crystal & space group & system & theory & remark & result & experimental value \\
\hline
rhombohedral La1 Li6 Sc1 & #166 & - & PET-OMat-S (machine-learned potential) & - & volume per atom 22.9 Å³/atom & - \\
rhombohedral O6 Sr1 Ti1 Y2 & #155 & - & PBEsol+U & doubtful & directionally averaged hole effective mass (harmonic mean) 2.060 m_0 & - \\
zinc blende NbN & - & - & LDA & - & DOS within ~0.2 eV of EF 0.648 states/eV per atom; mean Fermi velocity ⟨vF⟩ 3.848 10⁵ m/s; relative energy vs. the wurtzite polymorph 44.66 meV atom⁻¹ & - \\
trigonal Al1 Cu2 In1 O4 & #164 & - & MACE-MPA-0+D3(BJ) (machine-learned potential) & - & lowest zone-centre optic mode frequency (negative when imaginary) 44.01 1/cm & - \\
Sn2BiNbO6 & - & sheet, +1.6% biaxial strain in its plane & HSE06 & - & valence band maximum below the vacuum level 6.12 eV & - \\
Bi1 Sb1 Te3 & - & isolated sheet & r²SCAN & - & valence band maximum below the vacuum level 5.36 eV & - \\
tetragonal Ir1 K1 La1 O4 & #107 & - & SevenNet-l3i5 (machine-learned potential) & without LO-TO splitting & top zone-centre optical mode 561 1/cm & - \\
SnC & P3m1 & - & rVV10 & - & volume per atom 17.5 Å³/atom & - \\
ZnSnPAs & I212121 & -0.75% uniaxial strain along [001] & mBJ & - & theoretical E_gap 1.22 eV & - \\
orthorhombic Bi1 S3 Sb1 & #62 & - & r2SCAN+rVV10 & doubtful: it includes the strain energy of another functional's geometry & E_f -0.44 eV per atom & - \\
HfO2 & P3121 & +1.5% shear strain between [11-20] and [1-100] & HSE06@PBE & - & theoretical direct band gap 6.123 eV & unstrained HfO2 (monoclinic, P21/c): smallest direct gap = 5.61 eV (powder, 300 K, diffuse reflectance) \\
tetragonal O3 W1 & #129 & - & PET-MAD-S 1.6 (machine-learned potential) & - & single-crystal elastic constant C44 53.33 GPa; Poisson's ratio νH in the Hill approximation 0.256; longitudinal sound speed in the polycrystalline material 6.135 km/s; vt (polycrystal) 3.515 km/s; Debye temperature from elastic wave velocities 483.7 K & O3 W1 (phase not stated): Debye temperature = 380 K (1 to 55 K, calorimetric, heat capacity) \\
rock salt CaO & - & at 12 GPa & HSE06@PBE & - & theoretical direct band gap 5.973 eV & CaO (NaCl structure, Fm-3m) at ambient pressure: smallest direct gap = 6.88 eV (2 K, at X) \\
trigonal C2 Mo1 Si1 & #156 & P3m1 order with 12% unlike pairs & PET-MAD-S 1.6 (machine-learned potential) & - & E_f 0.08 eV per atom & - \\
rhombohedral Al1 In2 N5 Sc2 & #160 & -0.8% biaxial strain in the (0001) plane & PBEsol & - & ε⊥ (normal to the (0001) plane) 0.386 % & - \\
Cl1 P1 W1 & - & isolated sheet, +2% biaxial strain in its plane & PBE & - & E_strained − E_unstrained 8.822 meV atom⁻¹; avg. in-plane σ2D (tension > 0) 2.379 N/m & - \\